| Compound | Symmetry | System | Functional | Remark | Maximum zone-center phonon frequency (no LO-TO splitting) [1/cm] | experiment |
|---|---|---|---|---|---|---|
| SiS$_2$ | P3$_1$21 | - | LDA | without LO-TO splitting | 546 | SiS2 (bulk chain structure of edge-sharing tetrahedra, Ibam): highest zone-centre phonon 630 cm⁻¹ (Raman) |
| AgBeN (silver beryllium nitride) | P2$_1$/c | - | PET-MAD-S 1.6 (machine-learned potential) | without LO-TO splitting | 934 | - |
| SnSi4C5 | Imm2 | - | PET-OMAD-S (machine-learned potential) | without LO-TO splitting | 845 | - |
| Na$_3$LiI$_4$ (sodium lithium iodide) | P$\bar{4}$3m | - | PBEsol | without LO-TO splitting | 269 | - |
| InScB$_2$S$_6$ | R$\bar{3}$ | - | PET-OMat-S+D3(BJ) (machine-learned potential) | without LO-TO splitting | 836 | - |
| Sb$_4$SeTe$_5$ | - | two-dimensional crystal, in-plane strain: +0.5%, biaxial | PBE | without LO-TO splitting | 173 | - |
| β-LiAl | Fd$\bar{3}$m | [001] axis strained uniaxially by +3% | TPSS | doubtful: the pseudopotential, basis or grid may have caused an error; without LO-TO splitting | 296 | - |
| gray antimony (Sb) | - | [1$\bar{1}$00] axis strained uniaxially by -0.75% | r²SCAN | without LO-TO splitting | 158 | unstrained Sb (rhombohedral beta-phase (grey arsenic type), R-3m): highest zone-centre phonon 149.2 cm⁻¹ (Raman spectroscopy) |
| HfSnS$_4$ (hafnium tin sulfide) | P2/m | - | rVV10 | without LO-TO splitting | 314 | - |
| LiMgPdSn-type RuFeCoSi | - | - | PBEsol | without LO-TO splitting | 314 | - |
| MoO$_2$ (molybdenum oxide) | - | two-dimensional crystal | SevenNet-l3i5 (machine-learned potential) | without LO-TO splitting | 720 | - |
| WMoS$_4$ (tungsten molybdenum sulfide) | - | two-dimensional crystal, in-plane strain: +2%, biaxial | GFN1-xTB (tight binding) | without LO-TO splitting | 420 | - |
| Hf-Cr-Fe compound HfCrFe$_2$ | P4/mmm | -3.6% strain along [001], no Poisson relaxation | PET-MAD-S 1.6 (machine-learned potential) | without LO-TO splitting | 301 | - |
| Pt$_{10}$GaAlP$_2$ (platinum gallium aluminum phosphide) | Pmmm | - | SevenNet-0 (machine-learned potential) | without LO-TO splitting | 273 | - |
| In-Pb compound InPb | Pm$\bar{3}$m | - | PBEsol | without LO-TO splitting | 79 | - |
| NaLiHg2Te2 | P-3m1 | - | PET-OMat-S (machine-learned potential) | without LO-TO splitting | 138 | - |
| lonsdaleite Si | - | +2.4% strain along [1$\bar{1}$00], no Poisson relaxation | SCC-DFTB (tight binding) | without LO-TO splitting | 502 | unstrained Si (4-layer polytype, P63/mmc): highest zone-centre phonon 516 cm⁻¹ (powder, Raman at room temperature) |
| Ag-Co-Al compound AgCoAl | I4mm | +4.5% equibiaxial strain in (001), other strain components zero | PBEsol | without LO-TO splitting | 280 | - |
| zinc-blende GaAs | F-43m | +1.6% uniaxial strain along [110], other dimensions held | LDA | without LO-TO splitting | 269 | unstrained GaAs (F-43m): highest zone-centre phonon 267.5 cm⁻¹ (zone-centre TO phonon) |
| BeZnSeTe | Pmm2 | +1.2% (100) biaxial strain | PBE+D3(BJ) | without LO-TO splitting | 414 | - |
| TiN (titanium nitride) | Fm$\bar{3}$m | cell parameters taken from ZrN | revPBE | without LO-TO splitting | 237 | - |
| LiKBr2 | P4/mmm | - | PET-OMAD-S (machine-learned potential) | without LO-TO splitting | 306 | - |
| wurtzite InN | P6$_3$mc | - | PBE | without LO-TO splitting | 538 | InN (F-43m): highest zone-centre phonon 457 cm⁻¹ (film, Raman scattering) |
| Pd-Pt compound PdPt$_2$ | P$\bar{3}$m1 | - | r²SCAN | without LO-TO splitting | 191 | - |
| RbCaInP2 | P-4m2 | - | PBEsol | without LO-TO splitting | 319 | - |
| cubic perovskite LiNbO$_3$ | - | - | PBEsol | without LO-TO splitting | 556 | LiNbO3 (R-3): highest zone-centre phonon 738 cm⁻¹ (powder, Raman scattering) |
| CsRbCl$_2$ (cesium rubidium chloride) | P4/mmm | +2% equibiaxial strain in (001), other strain components zero | PBE | without LO-TO splitting | 136 | - |
| MgLaLuO$_4$ (magnesium lanthanum lutetium oxide) | I4mm | - | SevenNet-0 (machine-learned potential) | without LO-TO splitting | 759 | - |
| Sr3Hg | Fm-3m | - | PW91 | without LO-TO splitting | 120 | - |
| CdHgSTe | P3m1 | -1% (0001) biaxial strain | PET-OMat-S (machine-learned potential) | without LO-TO splitting | 243 | - |
| Ta4PBr | P4mm | - | MACE-MPA-0 (machine-learned potential) | without LO-TO splitting | 231 | - |
| Al$_2$O$_3$ (aluminum oxide) | R3m | -3% (0001) biaxial strain | PBE | without LO-TO splitting | 947 | unstrained Al2O3 (corundum, R-3c): highest zone-centre phonon 751 cm⁻¹ (ceramic, Raman backscattering) |